WMoTe4 in P-6m2 (+1.6% uniaxial strain along [1-100]) was studied in PBE0@PBE, where its theoretical direct gap E$_{g}$,dir equals 1.956 eV. Within GLLB-SC, a sheet of Bi2Te3 (+3% uniaxial strain along a shortest lattice vector, other dimensions held) is found to have a theoretical direct gap E$_{g}$,dir of 1.831 eV. Within GLLB-SC, HgCdS$_{2}$ in Cm (under uniaxial strain of -1% in the [100] direction) is found to have a theoretical direct gap E$_{g}$,dir of 1.124 eV. InTl$_{2}$Br$_{3}$ in Cmmm was studied in HSE06@PBE, where its theoretical direct gap E$_{g}$,dir equals 1.736 eV. Within PBE0, YGaN$_{2}$ in P3m1 is found to have a theoretical direct gap E$_{g}$,dir of 2.724 eV. rock-salt SrSe in Fm-3m was studied in GW (G0W0 from PBE), where its theoretical direct gap E$_{g}$,dir equals 4.204 eV. In the lab, it shows a smallest direct gap of 4.47 eV (NaCl structure, 2 K, at X). Within DFT (PBEsol), BiSbTe3 in C2 (remark: doubtful: the gap is so narrow that the bands may be crossed or inverted) is found to have a theoretical direct gap E$_{g}$,dir of 0.309 eV. Within PBE0@PBE, ZnCdS$_{2}$ in P3m1 is found to have a theoretical direct gap E$_{g}$,dir of 3.007 eV. Within AM05, Ga2AlN3 in Cm (+1.5% biaxial strain in the (001) plane) is found to have a theoretical direct gap E$_{g}$,dir of 2.480 eV. Experimentally, Ga2AlN3 (alloy, P63mc) has a band gap of 4.09 eV (film, photoluminescence peak). HgCdBr$_{4}$ in P-4m2 ((001) in-plane biaxial strain of -0.75%) was studied in HSE06@PBE, where its theoretical direct gap E$_{g}$,dir equals 2.800 eV. WMo3S8 in P-6m2 (+1.5% uniaxial strain along [11-20]) was studied in GFN1-xTB (tight binding) (remark: doubtful: it relaxed to a cell whose proportions differ from the given one's by over 8%), where its theoretical direct gap E$_{g}$,dir equals 0.826 eV. ZnSiO$_{3}$ in Ibam ((001) in-plane biaxial strain of -1.5%) was studied in vdW-DF-C09, where its theoretical direct gap E$_{g}$,dir equals 3.555 eV. Within DFT (PBEsol), LiCuO2 in C2/m (at 2.5 GPa) is found to have a theoretical direct gap E$_{g}$,dir of 0.666 eV. Ta$_{2}$PtP$_{3}$F$_{3}$ in Cm was studied in HSEsol, where its theoretical direct gap E$_{g}$,dir equals 0.936 eV. A 2D sheet of PtSnS$_{3}$Se was studied in GLLB-SC, where its theoretical direct gap E$_{g}$,dir equals 2.429 eV. BiLiO$_{2}$ in R-3m was studied in DFT (PBE), where its theoretical direct gap E$_{g}$,dir equals 1.463 eV. A sheet of Sn4S2SeTe (on the lattice of Ge4S2SeTe) was studied in HSE06 hybrid DFT, where its theoretical direct gap E$_{g}$,dir equals 1.551 eV. Within DFT (PBE), a 2D sheet of W$_{2}$Se$_{3}$Te is found to have a theoretical direct gap E$_{g}$,dir of 1.404 eV. SnSiC$_{2}$ in P3m1 ((0001) in-plane biaxial strain of -0.75%) was studied in DFT (PBE), where its theoretical direct gap E$_{g}$,dir equals 2.278 eV. Within HSE06@PBE, K2NiF4-type ZrBa$_{2}$O$_{4}$ is found to have a theoretical direct gap E$_{g}$,dir of 5.127 eV. GaBaLiP$_{2}$ in I-4m2 (under uniaxial strain of -1% in the [001] direction) was studied in HSE06@PBE, where its theoretical direct gap E$_{g}$,dir equals 1.059 eV. Within PBE0@PBE, AlGa$_{5}$N$_{6}$ in P3m1 (under uniaxial strain of -1% in the [11-20] direction) is found to have a theoretical direct gap E$_{g}$,dir of 4.123 eV. Ag$_{2}$CO$_{3}$ in C2/m (constrained to the Na$_{2}$CO$_{3}$ lattice) was studied in HSE06@PBE, where its theoretical direct gap E$_{g}$,dir equals 2.361 eV. NaPO$_{3}$ in R3m (constrained to the AgPO$_{3}$ lattice) was studied in GW (G0W0 from PBE), where its theoretical direct gap E$_{g}$,dir equals 6.181 eV. Within HSE06@PBE, a sheet of SnSb2S2Te2 (+4% biaxial strain in its plane) is found to have a theoretical direct gap E$_{g}$,dir of 0.664 eV. AlInO$_{3}$ in P6$_{3}$/mmc was studied in PBE+D3, where its theoretical direct gap E$_{g}$,dir equals 2.403 eV. Within LDA (VWN), Li$_{3}$Na$_{2}$F$_{5}$ in I4/mmm (+3% (001) biaxial strain, out-of-plane dimension fixed) is found to have a theoretical direct gap E$_{g}$,dir of 6.319 eV. Within GLLB-SC, RuTiO$_{3}$ in R3c (P = 10 GPa) is found to have a theoretical direct gap E$_{g}$,dir of 1.168 eV. Within GFN1-xTB (tight binding), Cu$_{5}$AgI$_{6}$ in Pm (under uniaxial strain of +1.5% in the [010] direction) is found to have a theoretical direct gap E$_{g}$,dir of 2.615 eV. Cd$_{2}$PbF$_{6}$ in I4/mmm ((001) in-plane biaxial strain of +1.5%) was studied in DFT (PBE), where its theoretical direct gap E$_{g}$,dir equals 3.185 eV. Within PBE+D3, rocksalt CsCl is found to have a theoretical direct gap E$_{g}$,dir of 4.733 eV. When CsCl (Pm-3m) is measured, the band gap is 8.3 eV. Within DFT-LDA, Sc$_{3}$BiSeTe$_{5}$ in Cm is found to have a theoretical direct gap E$_{g}$,dir of 0.384 eV.